compound  symmetry  system  measured  functional  V/N [Å³/atom]
AgIn  P6/mmm  -  -  DFT-r2SCAN  22.9
KRhGeS4  Imma, #74  -  -  WC  20.9
BaAg2Pd  Cmcm, #63  (100)-plane biaxial strain: +0.8%  -  PET-MAD-S 1.6 (machine-learned potential)  25.0
YMnFeSi2  F222, #22  12 GPa  -  PET-OMat-S (machine-learned potential)  14.2
Sb4S2SeTe3  Imm2, #44  -  -  DFT-r2SCAN  29.3
Ca3ScAu4  P4/mmm, #123  (001)-plane biaxial strain: -4.5%  -  PET-MAD-S 1.6 (machine-learned potential)  21.5
C24H16  P2_1, #4  8 GPa  C24H16 (P21) at ambient pressure: volume 9.31 Å³/atom (293 K, diffraction)  rVV10  7.2
InGa5P3As3  Pmm2, #25  -  -  DFT-r2SCAN  22.3
wurtzite InAs  P63mc  -  InAs (F-43m): volume 27.79 Å³/atom (diffraction)  r2SCAN+D4  28.2
Cs2WCl4I2  I4/mmm  -  -  DFT (LDA)  30.0
Ba2MgSeO6  Fm-3m  -  -  revTPSS  12.7
ZrNiBi  Cmcm  -  -  SCAN+rVV10  21.4
TlInS  C2/m, #12  -  -  PET-MAD-S 1.6 (machine-learned potential)  28.1
Sn4Ge3Si3  Imm2, #44  (001)-plane biaxial strain: -1.5%  -  PET-OMat-S (machine-learned potential)  27.0
NbCu2CoAl2  Pmma, #51  +1% axial strain in the [010] direction  -  DFT (LDA)  12.6
Al2O3  Pnma  -  Al2O3 (R-3c): volume 8.47 Å³/atom (300 K, diffraction)  PET-MAD-S 1.6 (machine-learned potential)  10.6